First-principles data

With DFT (PBEsol), we obtain for Nb2Cr3Mo (R-3m) a bulk modulus of 241 GPa.
Calculations on TaW2MoCo2 (Fmm2) (at the lattice parameters of TaNb2MoCo2) with GAM yield a density of states within about 0.2 eV of the Fermi level of 0.995 states/eV per atom.
Calculations on LaRu2GeP (I4mm) ((001) plane strained biaxially by +2%) with mBEEF yield a volume of 17.9 Å³ per atom.
With DFT (r2SCAN), we obtain for Nd2BiO2 (I4/mmm) a volume of 22.6 Å³ per atom.
Calculations on Pd2P (Fm-3m) (at the lattice parameters of Cu2P) with r2SCAN+rVV10 yield a density of states within about 0.2 eV of the Fermi level of 0.554 states/eV per atom, a mean Fermi velocity of 6.860 10⁵ m/s, a Drude plasma energy (mean over directions) of 7.630 eV and a resistivity times mean free path, ρλ (mean over directions) of 6.483 10⁻¹⁶ Ω m².
With hybrid DFT (HSE06), we obtain for TaRuZnNi (Pmmm) (remark: doubtful: it includes the strain energy of another functional's geometry) a formation energy of -0.28 eV per atom.
Calculations on Ti2GaSb3 (P-4m2) with OFR2 yield a volume of 19.9 Å³ per atom.
Calculations on VNb2TaC4 (Pmm2) with DFT (PBEsol) yield a calculated band gap of 0.00 eV.
With DFT (r2SCAN), we obtain for In2Al3N3P2 (R3m) (on the lattice of Ga2Al3N3P2) a mean distance to the nearest neighbour of 1.996 Å and a mean distance from the In site to its first shell of neighbours of 2.081 Å.
With r2SCAN+D4, we obtain for Al2SSe2 (C2/m) a hole mass (harmonic mean over directions) of 1.020 m_e.
Experimentally, RhMn (Pm-3m) has a volume of 14.20 Å³/atom (diffraction). Calculations on RhMn (R-3m) with r2SCAN+rVV10 (remark: not the ground state; doubtful) yield a volume of 12.1 Å³ per atom.
With DFT (PBEsol), we obtain for Mg3Zn4S7 (R3m) an elastic Debye temperature of 339.7 K.
With DFT (r2SCAN), we obtain for Ba3Cd3SbAs2H3 (R3) (at the lattice parameters of Ba3Mg3SbAs2H3) a lowest optical phonon at the zone centre (negative if imaginary) of 59.15 cm⁻¹, a mean electronic relative permittivity of 9.562 and a long-wavelength refractive index (mean over directions) of 3.092.
Calculations on L12 MnNi3 (Pm-3m) ((001) plane strained biaxially by +1.6%) with HSE12s (remark: doubtful) yield an energy relative to the unstrained cell of -54.13 meV/atom and a mean in-plane stress, positive in tension of -5.554 GPa.
With DFT (r2SCAN), we obtain for corundum-type vanadium sesquioxide (-3.6% (10-10) biaxial strain, out-of-plane dimension fixed) a lowest optical phonon at the zone centre (negative if imaginary) of 222.2 cm⁻¹.
Calculations on Ba3TiSe5 (I4/mcm) with EV93 yield a hole mass (harmonic mean over directions) of 0.588 m_e.